Calculated properties

Task: estimate the DFT (LDA) result for Ca2CdWO6 (space group #146).
Answer: E_form -2.73 eV/atom

Task: estimate the PET-OMAD-S (machine-learned potential) result for Sc2PdAg (space group #123).
Answer: average volume per atom 18.3 A^3/atom

Q: What does MACE-MPA-0 (machine-learned potential) give for Ti4SnC2Se (space group #187) (remark: without LO-TO splitting)?
A: The top zone-centre optical mode is 509 cm⁻¹.

Q: What does MACE-MPA-0 (machine-learned potential) give for YAlAs2 (space group #156) (remark: doubtful: the cell is unstable against strain in DFT)?
A: The compression modulus is 53 GPa.

Task: estimate the r2SCAN+SOC result for Mg2ScIn (space group #123).
Answer: average volume per atom 22.0 A^3/atom

Task: estimate the hybrid DFT (HSE06) result for CdSnO3 (space group R3c).
Answer: conduction-band effective mass 0.21 mₑ

Task: estimate the SCAN+rVV10 result for Y2Ga2Al3As7 (space group #160) (in the In2Ga2Al3As7 lattice).
Answer: calculated minimum direct band gap 1.173 eV

Q: What does DFT (PBEsol) give for RbNaLi2Te2 (space group #99)?
A: The calculated energy band gap is 1.86 eV.

Q: What does DFT (PBEsol) give for h-BN-type MgO (+1.5% (11-20) biaxial strain)?
A: The E(ε) − E(0) is 2.852 meV per atom and the direction-averaged in-plane stress σip (positive for tension) is 2.780 GPa.

Task: estimate the DFT (PBEsol) result for RuPdZnGa (space group F-43m).
Answer: Debye temperature from elastic constants 400.2 K

Q: What does r2SCAN+rVV10 give for PdCu3N (space group Pm-3m)?
A: The electronic DOS in a window of about ±0.2 eV centered on the Fermi energy is 0.085 states/eV per atom.

Task: estimate the hybrid DFT (HSE06) result for VCuAu2 (space group #119) (remark: not the ground state; doubtful: the cell isn't fully relaxed).
Answer: lowest zone-centre optic mode frequency (negative when imaginary) -232.2 cm⁻¹

Q: What does PET-OMAD-S (machine-learned potential) give for AgZnGaS3 (space group #8)?
A: The arithmetic mean of the Voigt and Reuss shear moduli is 25.25 GPa, the Hill-averaged Young's modulus is 67.67 GPa, the νH is 0.340, the polycrystalline longitudinal sound velocity is 4.754 km/s, the vt (polycrystal) is 2.342 km/s and the Debye temperature from elastic constants is 286.6 K.

Q: What does DFT (r2SCAN) give for CaMgPt2Al (space group #119)?
A: The unit-cell edge length a is 4.113 Å, the lattice parameter c is 11.51 Å, the ρ_calc is 8.217 g cm⁻³ and the mean NN distance is 2.700 Å.

Task: estimate the PET-OMAD-S (machine-learned potential) result for Tl2SeI4 (space group #139).
Answer: C44 4.33 GPa, νH 0.300, polycrystalline longitudinal sound velocity 1.874 km/s, vt (polycrystal) 1.002 km/s and Debye temperature from elastic constants 98.64 K

Q: What does DFT (r2SCAN) give for Tl3NbO4 (space group #44)?
A: The E_form is -1.72 eV/atom.

Task: estimate the HISS result for Cu2GeS2Se (space group #44).
Answer: average volume per atom 19.5 A^3/atom

Task: estimate the DFT (PBEsol) result for Ti2SiGeO8 (space group I-4m2) (on the lattice of Hf2SiGeO8) (remark: without LO-TO splitting).
Answer: top zone-centre optical mode 874 cm⁻¹

Task: estimate the DFT (r2SCAN) result for CsRb4F5 (space group C2/m).
Answer: ⟨ε∞⟩ 2.095 and long-wavelength index of refraction (isotropic average) 1.447

Q: What does DFT (r2SCAN) give for ordered BaSe0.5S2.5 (space group #5)?
A: The ρ_calc is 3.656 g cm⁻³, the mean NN distance is 2.402 Å, the unit-cell edge length a is 8.499 Å, the lattice constant b is 7.690 Å, the lattice parameter c is 7.142 Å and the β angle of the conventional unit cell is 90.21 degrees.

Task: estimate the PET-MAD-S 1.6 (machine-learned potential) result for MgAgZn2 (space group #139).
Answer: E_form -0.10 eV/atom

Q: What does DFT (r2SCAN) give for Rb4IrO4 (space group #12)?
A: The E_form is -1.35 eV/atom.

Q: What does mBEEF give for Ni2In3 (space group #164) (uniaxial strain ε = -0.8% along [11-20])?
A: The electronic DOS in a window of about ±0.2 eV centered on the Fermi energy is 0.310 states/eV per atom.

Task: estimate the hybrid DFT (HSE06) result for Ta2Rh2In (space group #139).
Answer: calculated energy band gap 0.00 eV

Task: estimate the Stillinger-Weber (force field) result for ordered HgS0.125Se0.875 (space group #156).
Answer: lowest zone-centre optic mode frequency (negative when imaginary) 17.00 cm⁻¹

Task: estimate the PET-MAD-S 1.6 (machine-learned potential) result for MgHgZnSe3 (space group #156) (-1% (11-20) biaxial strain).
Answer: average volume per atom 25.9 A^3/atom

Q: What does r2SCAN+SOC give for ScCu4Cd (space group #216) (+2.4% (110) biaxial strain)?
A: The average volume per atom is 14.7 A^3/atom.

Q: What does PET-OMat-S (machine-learned potential) give for Cd2Zn5S5Te2 (space group #160)?
A: The arithmetic mean of the Voigt and Reuss shear moduli is 22.83 GPa, the Hill-averaged Young's modulus is 59.91 GPa, the C11 is 83.07 GPa, the C12 is 39.42 GPa, the C13 is 33.08 GPa and the C33 is 102.0 GPa.

Q: What does DFT (r2SCAN) give for FeSi-type MnSi (+0.75% (001) biaxial strain)?
A: The average volume per atom is 12.0 A^3/atom.
As measured, unstrained MnSi (P213) has a volume of 11.82 Å³/atom (diffraction).

Q: What does hybrid DFT (HSE06) give for SnFCl (space group #129)?
A: The lowest zone-centre optic mode frequency (negative when imaginary) is -95.75 cm⁻¹.

Q: What does PBEsol+SOC give for HfSiO4 (space group #141) (uniaxial strain ε = +1.5% along [001])?
A: The E(ε) − E(0) is 2.834 meV per atom and the axial stress under uniaxial loading (tensile positive) is 5.552 GPa.

Q: What does PET-OMAD-S+D3(BJ) (machine-learned potential) give for HgF2 (space group #62) (uniaxial strain ε = +2% along [100])?
A: The lowest zone-centre optic mode frequency (negative when imaginary) is 36.97 cm⁻¹.